- SnIrO4 [I41md]: PBEsol (remark: doubtful) density of states within about 0.4 eV of the Fermi level 0.409 states/eV per atom
- V [Im-3m], (110) surface, 6.3 Å film: PET-OMAD-S (machine-learned potential) surface energy 2.5 J/m²; vs expt.: V (bcc, Im-3m): mean surface energy = 2.5 J/m²
- Se4 Sn1 V1 [C2/m], 2D sheet, number of layers: 2: PBE+D3(BJ) cleavage energy 0.5 J/m²
- monoclinic CoGe [C2/m], (110) surface, 7.1 Å film: r2SCAN (remark: doubtful: it includes the strain energy of another functional's geometry) surface energy 1.7 J/m²
- Mo1 S4 Ti1 [P-6m2], neutral interstitial S, 24 atoms per supercell: r2SCAN+D3(BJ) largest shift of a host atom 1.032 Å
- Mg6 S1 Se1 Te4 [C2/m], neutral Te monovacancy (site 2 of 2), 36 atoms per supercell: PBE0 calculated widest gap near the Fermi level 1.458 eV, calculated gap between filled and empty levels 1.458 eV
- GaAl3P2Sb2 [R3m]: PBE shear modulus (Hill average) 26.83 GPa, Young's modulus (Hill average) 69.88 GPa, elastic constant C11 91.25 GPa, elastic constant C12 51.14 GPa, elastic constant C13 30.16 GPa
- Al1 Ga1 N2 [R3m], (11-20) surface plane, t$_{film}$ = 4.7 Å: PBEsol electron affinity 4.0 eV
- kesterite Cu$_{2}$ZnGeTe$_{4}$: LDA calculated gap between filled and empty levels 0.000 eV
- hafnium titanate [I-4m2], (100) surface plane, t$_{film}$ = 5.8 Å: r2SCAN mean distance to the nearest neighbour 1.891 Å, distance between the film's outermost nuclei 4.756 Å, shortest distance between two atoms 1.746 Å
- Cl1 Na1 O6 Sr2 [Fm-3m]: PBEsol lattice constant a 7.728 Å, density 4.745 g/cm³, mean distance to the nearest neighbour 1.941 Å, mean distance from Sr to its 12 nearest neighbours 2.744 Å
- Ga1 In1 O3 [P6$_{3}$/mmc], Ge on the Ga site, with 25% germanium: PBE lattice constant a 3.395 Å, lattice constant c 12.24 Å, mean distance from the doped site to its 5 nearest neighbours 1.973 Å, change in volume per atom 1.719 %
- BiSbI6 [P312], sheet, 2 layers: PBE0@PBE calculated smallest direct gap 3.404 eV
- Cs4 I12 Pb3 Sn1 [I4/m]: PET-MAD-S 1.6 (machine-learned potential) volume 49 Å³ per atom
- 24H-cadmium iodide: CHGNet 0.3.0+D3(BJ) (machine-learned potential) volume 36 Å³ per atom; vs expt.: volume = 35.47 Å³/atom (diffraction)
- yttrium hexaboride [Pm-3m]: PBEsol density of states within about 0.2 eV of the Fermi level 0.116 states/eV per atom
- Ba1 Cl1 Na1 O6 Sr1 [F-43m]: PBE+D3(BJ) volume 12 Å³ per atom
- rutile vanadium dioxide [P4$_{2}$/mnm], neutral vanadium monovacancy, 24 atoms per supercell: PBEsol density of states within about 0.4 eV of the Fermi level 0.325 states/eV per atom, spin polarisation near the Fermi level 51.84 %, net spin moment of the cell 2.928 μB, largest spin moment on one atom 0.643 μB
- AlNi [P4/mmm]: LDA (remark: doubtful: it includes the strain energy of another functional's geometry) energy of mixing from Ni and Al in the Fm-3m structure -708.0 meV/atom
- InScN2 [P3m1], (11-20) surface, 3.5 Å film: PBEsol ionization energy 4.5 eV
- F4 Mg1 Zn1 [P-42$_{1}$m]: SevenNet-l3i5 (machine-learned potential) formation energy -3.0 eV per atom
- cesium oxide [R-3m], (11-20) surface plane, t$_{film}$ = 6.4 Å: PBE surface energy 0.2 J/m²
- In4Ga2AsP5 [Cm]: rSCAN (remark: doubtful: it includes the strain energy of another functional's geometry) formation energy -0.4 eV per atom
- Mo3 W2 [C2/m], (100) surface plane, t$_{film}$ = 12.8 Å: PBE work function 4.2 eV